When Tl2MnF5·H2O (Cmcm, orthorhombic) is calculated with r2SCAN+U+rVV10, the volume is 14 Å³/atom. We ran PBEsol, Reuss's bound at 300 K on rhombohedral PbCsF3 and found that its Reuss bulk modulus at 300 K by PBEsol is 31 GPa. We ran r2SCAN on A15 PbZr3 and found that its largest atomic moment is 0.18 μB, its magnetisation is 0.13 T, its size of the spin polarisation at Fermi level is 25 % and its lead of parallel spins over the best other order is 9 meV per magnetic atom. When Sn2GaNa (C2221, orthorhombic) is calculated with r2SCAN, the density is 5.10 g/cm³, the energy above competing phases is -46 meV/atom and the cohesive energy is 2.82 eV/atom. We ran r2SCAN+U on V2Al4O11 (P321, trigonal) and found that its energy of formation is -2.9 eV/atom. We ran r2SCAN on TiCaO3 (P4mm, tetragonal) and found that its net moment is 0.0 μB/atom. We ran an optimally tuned hybrid (PBE-based, with a spin-orbit correction) on GaInCs2Br6 (Fm-3m, cubic) and found that its calculated excess of the least direct gap over the band gap, by the optimally tuned hybrid is 0.79 eV. We ran r2SCAN+U on FeSr2O3Cl (P4/nmm, tetragonal) and found that its energy of formation is -2.7 eV/atom. As measured, Cu2S (α) has a formation enthalpy of -79.5 kJ/mol (298.15 K). When Cu2S (P4212, tetragonal) is calculated with r2SCAN+rVV10, the energy of formation is -0.2 eV/atom. In the lab, MnF2 (P42/mnm) shows a volume of 13.10 Å³/atom (diffraction). When rutile MnF2 is calculated with r2SCAN+U+rVV10, the volume is 13 Å³/atom. When Si4BiAs5 (Cm, monoclinic) is calculated with r2SCAN+rVV10, the net moment is 0.0 μB/atom. When SrAlON (I212121) is calculated with r2SCAN+rVV10, the density is 4.34 g/cm³ and the cohesive energy is 5.51 eV/atom. We ran HSE06 on CdNiF5 (C2/c) and found that its net moment is 0.0 μB/atom. When OsO2 (P21/c) is calculated with PBEsol, the calculated band gap is 0.0 eV. As measured, GdVO4 (zircon, I41/amd) has a density of 5.48 g/cm³ (single crystal). We ran r2SCAN on GdVO4 (P3121) and found that its density is 4.68 g/cm³, its energy above competing phases is 123 meV/atom and its cohesive energy is 6.47 eV/atom. As measured, Li3In2 (R-3m) has a volume of 19.18 Å³/atom (diffraction). We ran r2SCAN on Li3In2 (R-3m) and found that its volume is 19 Å³/atom. When TiS2 (Pbcn, orthorhombic) is calculated with PBE, the net moment is 0.0 μB/atom. When FeCoCsO4 (P63, hexagonal) is calculated with r2SCAN+U, the calculated band gap is 1.7 eV. When Ta5Si4 (P6/mmm, hexagonal) is calculated with r2SCAN, the density is 12.13 g/cm³, the energy above competing phases is 221 meV/atom, the cohesive energy is 6.89 eV/atom and the states at Fermi level is 0.58 per eV per atom. In the lab, MnNaF3 (Pnma) shows a volume of 12.76 Å³/atom (diffraction). When MnNaF3 (Pnma, orthorhombic) is calculated with HSE06, the volume is 13 Å³/atom. We ran HSE06 on Lu2KSbTe2 (P-3m1, trigonal) and found that its calculated least direct gap is 2.12 eV. When GeAsH (P3m1, trigonal) is calculated with r2SCAN+rVV10, the density is 4.07 g/cm³ and the cohesive energy is 3.09 eV/atom. When MoFe4Li3O8 (C2/m, monoclinic) is calculated with r2SCAN+U, the density is 5.02 g/cm³ and the energy above competing phases is 35 meV/atom. When Mo2WTa3N2 (P4mm, tetragonal) is calculated with PBE, the calculated band gap is 0.0 eV.